Calculated properties

- defect chalcopyrite HgGa2S4 (I-4), +0.5% biaxial strain in the (001) plane: GGA-PBEsol lowest optical phonon at the zone centre (negative if imaginary) 58.45 cm⁻¹, mean electronic relative permittivity 6.898, long-wavelength refractive index (mean over directions) 2.626; vs measured: unstrained HgGa2S4 (I-4): refractive index = 2.5349 (at 632.8 nm, along c, 298 K)
- LaPbAlTiO<sub>6</sub> (#131): AM05 hole mass (harmonic mean over directions) 0.880 m_e
- SnSi<sub>5</sub>C<sub>6</sub> (#156), +2.4% biaxial strain parallel to (0001), zero out-of-plane strain: GFN1-xTB (tight binding) hole mass (harmonic mean over directions) 1.444 m_e, energy relative to the unstrained cell 20.61 meV/atom, mean in-plane stress, positive in tension 11.21 GPa
- nickel (Ni) (#225), +1.6% axial strain along [001] at fixed cross-section: SCAN density of states within about 0.2 eV of the Fermi level 1.201 states/eV per atom, mean Fermi velocity 3.585 10⁵ m/s, spin polarisation near the Fermi level -76.44 %, largest spin moment on one atom 0.772 μB, energy relative to the unstrained cell 1.279 meV/atom, uniaxial stress, positive in tension 4.977 GPa; vs measured: unstrained Ni (Fm-3m): ordered moment = 0.6 μB (for Ni, reduced to saturation at 0 K)
- TmMn6Sn6 (P6/mmm): GGA-PBE lattice constant a 5.439 Å, lattice constant c 8.967 Å; vs measured: a = 5.518, c = 9.005 Å
- Al<sub>2</sub>SeS (#187): PET-OMat-S+D3(BJ) (machine-learned potential) volume 22.8 Å³ per atom
- 6H-silicon carbide, (11-20) plane strained biaxially by +1.2%: Tersoff (force field) volume 10.6 Å³ per atom; vs measured: unstrained SiC (6-layer polytype, P63mc): volume = 10.36 Å³/atom (diffraction)
- GeSi<sub>2</sub> (#119), +1% biaxial strain parallel to (001), zero out-of-plane strain: SCAN energy relative to the unstrained cell 2.684 meV/atom, mean in-plane stress, positive in tension 2.068 GPa
- HfSnSe<sub>4</sub> (#12), (100) plane strained biaxially by +1.2%: r²SCAN+rVV10 calculated band gap 0.48 eV
- TaSbO<sub>5</sub> (#107), external pressure of 10 GPa: HSE06@PBE calculated smallest direct gap 3.748 eV
- HfZr3O8 (Pmm2): MACE-MPA-0+D3(BJ) (machine-learned potential) formation energy -3.58 eV per atom
- Ti<sub>5</sub>SiN<sub>8</sub> (#216): SevenNet-0+D3(BJ) (machine-learned potential) bulk modulus 243 GPa